Simulation summary

[HSE] Cd4GeO8Si in #10, +0.8% isotropic strain within the (010) plane: theoretical minimum direct band gap = 2.313 eV
[rSCAN] elpasolite Cs2NaYBr6 in Fm-3m, +1.6% biaxial strain in the (001) plane: cell volume per atom = 37.1 Å^3/atom [observed: unstrained Cs2NaYBr6 (Fm-3m): volume = 36.12 Å³/atom (diffraction)]
[LDA] Li2CdGeTe4 in I-42m: m_h* (harmonic average over directions) = 0.285 mₑ
[SG4] C40 Al2W, under 4 GPa pressure: density of states within about 0.2 eV of the Fermi energy = 0.720 states/eV per atom
[GGA-PBEsol] ZrTi3B2 in P-1, -0.75% biaxial strain in the (100) plane: density of states within about 0.4 eV of the Fermi energy = 0.760 states/eV per atom, strain energy E_s = 1.584 meV per atom, average in-plane normal stress (+ tensile, − compressive) = -2.521 GPa
[r2SCAN+D3(BJ)] HfSe6Zr2 in #163, +1% isotropic strain within the (0001) plane: m_h* (harmonic average over directions) = 0.538 mₑ, strain energy E_s = 2.108 meV per atom, average in-plane normal stress (+ tensile, − compressive) = 1.369 GPa
[LDA] Al6FeGa2 in #189, ++− spin pattern: density of states within about 0.4 eV of the Fermi energy = 0.354 states/eV per atom, spin polarization near the Fermi level = -0.17 %, maximum site-projected spin moment = 0.374 μB
[r²SCAN] Bi2Zn in #164, shear strain of +5.4% between the [1-100] and [0001] directions: average Fermi velocity = 7.721 10⁵ m/s, τ_shear = 0.886 GPa
[r²SCAN] TiTa2Ge2 in P4/mbm, +2.25% shear strain between [001] and [100]: density of states within about 0.2 eV of the Fermi energy = 0.298 states/eV per atom, strain energy E_s = 3.374 meV per atom, τ_shear = 2.960 GPa
[LAK] Ca2N2Sr in #164: m_h* (harmonic average over directions) = 1.507 mₑ
[r²SCAN] Nb2Pd7 in #12: mass density = 10.91 g cm⁻³, average distance from each atom to its closest neighbor = 2.574 Å, lattice parameter a = 4.892 Å, lattice parameter b = 9.211 Å, length of lattice vector c = 6.748 Å, lattice angle β of the conventional cell = 111.2 deg
[r²SCAN] AlFe5Ga2 in #139, FM state (remark: doubtful: it relaxed to a cell whose proportions differ from the given one's by over 8%): density of states within about 0.2 eV of the Fermi energy = 0.537 states/eV per atom, spin polarization near the Fermi level = -36.29 %, maximum site-projected spin moment = 2.720 μB
[vdW-DF-cx] GeSe2 (germanium(IV) selenide) in #166 (remark: doubtful: it relaxed to a cell whose proportions differ from the given one's by over 8%): theoretical energy gap = 0.00 eV [observed: GeSe2 (P21/c): band gap = 2.74 eV (at an unstated temperature)]
[PET-OMat-S (machine-learned potential)] Cr3N5Nb2 in #187: wavenumber of the lowest-lying optical phonon at the Brillouin zone centre (negative if imaginary) = 88.37 1/cm
[OFR2] C5Ti2WZr2 in #160: density of states within about 0.2 eV of the Fermi energy = 0.247 states/eV per atom
[HSE06@PBE] HgPbSeTe in #156: theoretical energy gap = 0.43 eV